compound & space group & case & method & remark & cell volume per atom [Å3/atom] & observed \\
\hline
tetragonal LaSc & P4/mmm, No. 123 & biaxially strained by +2% in the (001) plane & r2SCAN & doubtful: it relaxed to a cell whose proportions differ from the given one's by over 8% & 31.2 & - \\
trigonal WVSeTe$_{3}$ & P3m1, No. 156 & - & rev-vdW-DF2 & - & 24.0 & - \\
monoclinic CdHgZn$_{2}$S$_{4}$ & Cm, No. 8 & biaxially strained by -1.2% in the (010) plane & PET-OMat-S+D3(BJ) (machine-learned potential) & - & 22.1 & - \\
CsCl-type ZnAg & - & - & PBE & - & 16.2 & volume 15.72 Å³/atom (diffraction) \\
MgZnSe2 & Imma & - & AM05 & - & 19.4 & - \\
tetragonal Cd$_{2}$SSe & P4/mmm, No. 123 & -1.6% uniaxial strain parallel to [001] & PBEsol+SOC & - & 20.8 & - \\
PdNi3 & Cmmm & - & LDA & - & 11.2 & - \\
tetragonal KMgYN$_{2}$ & P$\bar{4}$m2, No. 115 & under 3 GPa pressure & PBEsol & - & 19.8 & - \\
cubic SrZrFe$_{4}$ & F$\bar{4}$3m, No. 216 & under 8 GPa pressure & MACE-MPA-0 (machine-learned potential) & - & 15.2 & - \\
tetragonal PdAu$_{3}$ & I4/mmm, No. 139 & -0.75% uniaxial strain parallel to [001] & PET-OMat-S (machine-learned potential) & - & 17.2 & - \\
orthorhombic Hf$_{3}$ZrN$_{2}$ & Amm2, No. 38 & under 20 GPa pressure & PBEsol & - & 14.1 & - \\
rhombohedral PbSi$_{4}$C$_{5}$ & R3m, No. 160 & +0.5% uniaxial strain parallel to [0001] & PET-OMat-S (machine-learned potential) & - & 12.0 & - \\
monoclinic Sr$_{4}$SbNbO$_{8}$ & C2/m, No. 12 & - & SevenNet-l3i5 (machine-learned potential) & - & 16.2 & - \\
tetragonal Ga$_{3}$AlAs$_{4}$ & I$\bar{4}$2m, No. 121 & - & GFN1-xTB (tight binding) & - & 23.4 & - \\
hexagonal SiGe & P6$_{3}$/mmc, No. 194 & - & RPBE & - & 18.7 & - \\
orthorhombic GeBi$_{2}$SeTe$_{3}$ & Imm2, No. 44 & under 3 GPa pressure & PBEsol & - & 29.3 & - \\
TiSiO4 & P21 & - & r2SCAN & - & 20.5 & - \\
tetragonal Al$_{5}$N$_{3}$As$_{2}$ & I$\bar{4}$m2, No. 119 & - & LAK & - & 14.6 & - \\
rhombohedral Co$_{3}$NiAl$_{4}$ & R3, No. 146 & - & PBE & - & 12.2 & - \\
orthorhombic V$_{2}$GeO & Cmmm, No. 65 & - & PBE+U & - & 13.1 & - \\
cubic cesium fluorosilicate & Fm$\bar{3}$m, No. 225 & +1% uniaxial strain parallel to [111] & LDA & - & 17.9 & unstrained Cs2SiF6 (Fm-3m): volume 19.52 Å³/atom (diffraction) \\
tetragonal ScIn$_{2}$AlN$_{4}$ & P4mm, No. 99 & +0.8% uniaxial strain parallel to [110] & PBE & - & 11.7 & - \\
Pr3Co5Ga & Imma & - & PBE & - & 18.7 & - \\
monoclinic ZrTiGeSi$_{3}$ & C2, No. 5 & biaxially strained by -3% in the (001) plane & PET-OMat-S (machine-learned potential) & - & 15.2 & - \\